Q: What does HSE06 give for WCo4Al3 in I4/mmm (remark: doubtful: it includes the strain energy of another functional's geometry)?
A: The heat of formation is -0.38 eV per atom.

In the lab, KTaO3 (Pm-3m) shows a volume of 12.69 Å³/atom (298 K, diffraction).
Task: estimate the PBEsol result for cubic KTO.
Answer: cell volume per atom 12.7 Å³/atom

Q: What does PBEsol give for orthorhombic KLa2MnO5 in Immm (spins parallel)?
A: The average DOS within approximately ±0.4 eV of the Fermi level is 0.195 states/eV per atom, the spin polarization around the Fermi energy is 83.54 % and the largest local spin magnetic moment μ_spin is 3.164 Bohr magnetons.

Task: estimate the r2SCAN result for tetragonal CrZr2NbN4 in I-4m2 (spins alternating (001) planes).
Answer: average DOS within approximately ±0.4 eV of the Fermi level 0.327 states/eV per atom and largest local spin magnetic moment μ_spin 3.098 Bohr magnetons